Computed values

manganese rhodium cobalt silicide MnRhCoSi (F-43m), (001) biaxial strain, ε = -1% / DFT (r2SCAN) / volume: 12.1 Å³ per atom
cesium strontium telluride Cs2SrTe2 (Ibam) / hybrid DFT (HSE06) / volume: 54.7 Å³ per atom
MgZrNi2 (P4/mmm), P4/mmm order with 33% unlike pairs / DFT (r2SCAN) / volume: 15.5 Å³ per atom
intermetallic Hf4Ru3Co (Pmmm), (001) biaxial strain, ε = -1% / DFT (PBEsol) / volume: 15.9 Å³ per atom
intermetallic Cs2AuBi (Cmcm), (100) biaxial strain, ε = -1.5% / hybrid DFT (HSE06) / volume: 44.4 Å³ per atom
chromium nickel telluride Cr5NiTe8 (P2/m), (001) biaxial strain, ε = -1% / DFT (PBEsol) / volume: 21.8 Å³ per atom
C6H17SbN2O5 (P-1) / rVV10 / volume: 8.7 Å³ per atom
ordered Ga0.625Al0.375P (Amm2) / hybrid DFT (HSE06) / volume: 20.4 Å³ per atom
niobium tin carbide Nb3SnC (Cmcm), (100) biaxial strain, ε = +3% / DFT (PBEsol) / volume: 16.3 Å³ per atom
Cd3SSe2 (P3m1) / PET-OMAD-S+D3(BJ) (machine-learned potential) / volume: 26.1 Å³ per atom
intermetallic TaCo (Pm-3m), (001) biaxial strain, ε = -2% / SOGGA (remark: not the ground state) / volume: 13.9 Å³ per atom
Pt (Fm-3m) / rev-vdW-DF2 / volume: 15.5 Å³ per atom; vs experimental value: volume = 15.08 Å³/atom (diffraction)